With r²SCAN+rVV10, we obtain for RuAlBiTe₅ (space group P3̄m1) (remark: the magnetic order is undecided) a maximum local magnetic moment of 0.06 Bohr magnetons, a saturation magnetization of 0.00 T, a magnitude of the spin polarization at the Fermi level of 4 % and a FM stabilisation energy against the most favourable competing order of 0.0 meV per magnetic atom. Calculations on the (0001) surface of SrMg2Sb2 (space group P-3m1) with r²SCAN yield an E_surf of 0.56 J m-2. Calculations on Al₃YO₆ (space group Pc) with r²SCAN yield a compression modulus of 166 GPa. With r²SCAN, we obtain for ScLa₃Ge₃ (space group Cc) a mean atomic volume of 27.0 Å^3/atom. With r²SCAN+rVV10, we obtain for ordered GaAs₀.₈P₀.₂ (space group P6₃/mmc) a maximum local magnetic moment of 0.23 Bohr magnetons, a saturation magnetization of 0.00 T, a magnitude of the spin polarization at the Fermi level of 0.00 % and a FM stabilisation energy against the most favourable competing order of -12 meV per magnetic atom. With r²SCAN+rVV10, we obtain for TiNdTe₃ (space group Cmcm) a density of 6.65 g cm⁻³, an energy above the lowest-energy combination of other phases of 332 meV/atom and a Fermi-level density of states of 0.44 per eV per atom. Calculations on PtSe (space group P4₂/mmc) with r²SCAN+rVV10 yield a density of 10.66 g cm⁻³ and a cohesive energy per atom of 4.75 eV/atom. Calculations on Sr₅As₂S₂ (space group P4̄m2) with r²SCAN yield a mean atomic volume of 31.0 Å^3/atom. With r²SCAN+rVV10, we obtain for ZrSr₂Se₄ (space group Pbam) a calculated E_g (direct) of 1.18 eV. With r²SCAN, we obtain for Ti₂GaSiN₅ (space group I4₁/amd) a magnetic moment of 0.00 μB per atom. With r²SCAN+rVV10, we obtain for CoGeNS₂ (space group P3̄m1) an E_form of -0.26 eV/atom. Calculations on Sr₂C₂O₆ (space group Cmmm) with r²SCAN yield a magnetic moment of 0.00 μB per atom. Calculations on ZrVO3 (space group R3c) with r²SCAN+U yield a magnetic moment of 0.00 μB per atom. Calculations on Rh₂V(031) surface (space group Immm) with r²SCAN yield a work function φ of 4.80 eV. Calculations on MnFeF6 (space group P-3) with r²SCAN+U yield a density of 3.11 g cm⁻³ and an energy above the lowest-energy combination of other phases of 18 meV/atom. With r²SCAN, we obtain for Ni₂CoGe₂ (space group Pmn2₁) a maximum local magnetic moment of 1.38 Bohr magnetons, a saturation magnetization of 0.00 T, a magnitude of the spin polarization at the Fermi level of 0.00 % and a FM stabilisation energy against the most favourable competing order of -36 meV per magnetic atom. Calculations on VO₂H (space group Pc) with r²SCAN+U yield a mean atomic volume of 8.3 Å^3/atom. With r²SCAN+rVV10, we obtain for rutile SnO2 (space group P42/mnm) a mean atomic volume of 12.0 Å^3/atom. As measured, it has a volume of 11.97 Å³/atom (diffraction). Calculations on Nb₃SrNaTe₃O₁₈ (space group P3̄m1) with r²SCAN yield a magnetic moment of 0.00 μB per atom. Calculations on TiRhS₃ (space group P2₁/m) with r²SCAN+rVV10 yield a magnetic moment of 0.00 μB per atom. With r²SCAN, we obtain for Mn2NiCuAl2 (space group C2/m) a mean atomic volume of 13.5 Å^3/atom. With r²SCAN+U, by a search for non-collinear orders, we obtain for RuTi₂O₆ (space group Cmmm) a net magnetisation with non-collinear spins allowed of 0.00 μB per formula unit. Calculations on RuAlO₄ (space group I4₁md) with HSE06 yield a HSE06 mean altermagnetic band splitting of 0.149 eV. With r²SCAN, we obtain for Pt₂Ni₂Fe (space group Cmmm) a magnetic moment of 1.10 μB per atom.